SnNbS2 (P-6m2)
functional: DFT (r2SCAN)
calculated band-gap energy: 0.00 eV

CsNa2BAs2 (I4/mmm)
functional: DD-RSH-CAM with spin-orbit coupling
calculated band-gap energy: 2.92 eV

ThGa2C2 (P-3m1)
functional: vdW-DF3-opt2
calculated band-gap energy: 0.00 eV

orthorhombic KCuZrS3 (Cmcm, No. 63)
functional: hybrid DFT (HSE06)
calculated band-gap energy: 1.47 eV
observed: optical gap 1.4 eV (at an unstated temperature, by diffuse reflectance, on a powder)

tungstenite (WS2) (P63/mmc, No. 194)
functional: hybrid DFT (HSE06)
calculated band-gap energy: 1.60 eV
observed: band gap 1.35 eV (layer-type)

monoclinic AgHgAuS2 (P21/m, No. 11)
functional: r2SCAN+rVV10
calculated band-gap energy: 0.68 eV

rhombohedral BaCO3 (R3m, No. 160)
functional: G0W0 with spin-orbit coupling
calculated band-gap energy: 7.74 eV

tetragonal Hg3(BF4)F (I-4, No. 82)
functional: hybrid DFT (HSE06)
calculated band-gap energy: 2.93 eV